DFT results

HSEsol gives a (001)-oriented surface of Ta5Mo2 intermetallic in I4/mmm (film thickness 11.4 Å) a calculated E_g of 0.00 eV.
DFT (r2SCAN) predicts that a (110) film of ErPd2Sn (about 9 Å thick, with Li for the outermost Er) has a calculated E_g of 0.00 eV.
DFT-PBEsol predicts that a (11-20)-oriented surface of ScPtNiGa intermetallic in P-6m2 (film thickness 6.2 Å) has a calculated E_g of 0.00 eV.
hybrid DFT (HSE06) predicts that a (110)-oriented surface of cesium uranium silver selenide (CsUAgSe3) in Cmcm (film thickness 4.0 Å) has a calculated E_g of 2.14 eV.
vdW-DF2 predicts that a (010)-oriented surface of Y3FeAg intermetallic in P2_1/m (film thickness 3.8 Å) has a calculated E_g of 0.00 eV.
DFT (r2SCAN) predicts that a (11-20)-oriented surface of BaSr2Mg2In2 intermetallic in R-3m (film thickness 7.8 Å) has a calculated E_g of 0.00 eV.
DFT-PBEsol gives a (11-20)-oriented film of platinum zinc aluminum silicide (Pt2Zn4AlSi) (thickness t ≈ 10 Å (ordered-cell indices)) a calculated E_g of 0.00 eV.
hybrid DFT (HSE06) predicts that Cs3RbKNaAs2 in P3m1 has a calculated E_g of 0.51 eV.
hybrid DFT (HSE06) predicts that the (10-10) surface of SrThCl6 in R-3 (7.8 Å film) has a calculated E_g of 5.79 eV.
rVV10 gives In2AlGa5Te4S4 in Cm a calculated E_g of 0.00 eV.
HSEsol gives a (010)-oriented surface of Sc6Zn5Sn intermetallic in Cmmm (film thickness 14.2 Å) a calculated E_g of 0.00 eV.
r2SCAN+SOC predicts that barium palladium silicide (BaPdSi3) in I4mm has a calculated E_g of 0.00 eV.
HSE06+D3(BJ) predicts that a sheet of Sb2Te5 in C2/m (2 layers) has a calculated E_g of 0.96 eV.
HSE06+D3 predicts that CaMgP2Te5Se in P1 has a calculated E_g of 2.04 eV.
hybrid DFT (HSE06) gives a (001)-oriented surface of Ti2Rh3 intermetallic in I4/mmm (film thickness 14.9 Å) a calculated E_g of 0.00 eV.
hybrid DFT (HSE06) predicts that a (110)-oriented surface of barium strontium telluride (BaSrTe2) in P4/mmm (film thickness 10.2 Å) has a calculated E_g of 2.50 eV.
DFT (r2SCAN) gives a (010)-oriented surface of Ir3Zn2Ga intermetallic in Cmmm (film thickness 12.7 Å) a calculated E_g of 0.00 eV.
DFT (r2SCAN) predicts that the (110) surface of Nb3SiN in Cmcm (6.3 Å film) has a calculated E_g of 0.00 eV.
hybrid DFT (HSE06) gives Ba2GeP2 in P2_1/c a calculated E_g of 0.98 eV.
hybrid DFT (HSE06) gives W2Si in Fddd a calculated E_g of 0.00 eV.
HSEsol+SOC predicts that a (100)-oriented surface of cesium rubidium osmium oxide (CsRbOsO4) in I-4 (film thickness 16.6 Å) has a calculated E_g of 2.24 eV.
HISS gives the (110) NiTeO4 surface in Imma (film thickness 4.3 Å) (remark: not the ground state) a calculated E_g of 3.83 eV.
DFT-PBEsol gives yttrium manganese aluminum oxide (YMn3Al4O12) in Im-3 (remark: not the ground state) a calculated E_g of 1.92 eV.
PBEsol+DMFT gives a (001)-oriented surface of chromium tin sulfide (Cr4SnS8) in F-43m (film thickness 10.0 Å) a calculated E_g of 0.78 eV.
sX-LDA gives zirconium indium carbide (Zr3InC) in C2/m a calculated E_g of 0.00 eV.
hybrid DFT (HSE06) predicts that a (11-20)-oriented surface of sodium lithium lanthanum phosphide (NaLi2LaP2) in P-3m1 (film thickness 8.6 Å) has a calculated E_g of 1.71 eV.
In experiments on bulk ZnTe (F-43m), the band gap is 2.39 eV (2 K). HSE06@PBE predicts that the (10-10) zinc telluride surface in P6_3mc (film thickness 11.1 Å) has a calculated E_g of 2.12 eV.
DFT-PBEsol gives a (010)-oriented surface of NbW3Mo8 intermetallic in Cmmm (film thickness 14.1 Å) a calculated E_g of 0.00 eV.
hybrid DFT (HSE06) predicts that the (001) surface of orthorhombic CsMnO4 in Pnma (7.9 Å film) has a calculated E_g of 3.78 eV.
hybrid DFT (HSE06) predicts that Nb12CuPb3 in Fm-3 has a calculated E_g of 0.00 eV.
DFT (r2SCAN) gives a (100)-oriented film of HfPt2Cu intermetallic (~8 Å thick ({110} of the parent tetragonal lattice)) a calculated E_g of 0.00 eV.
DFT (r2SCAN) predicts that a (10-10)-oriented surface of CoPtCu4 intermetallic in P-3m1 (film thickness 9.0 Å) has a calculated E_g of 0.00 eV.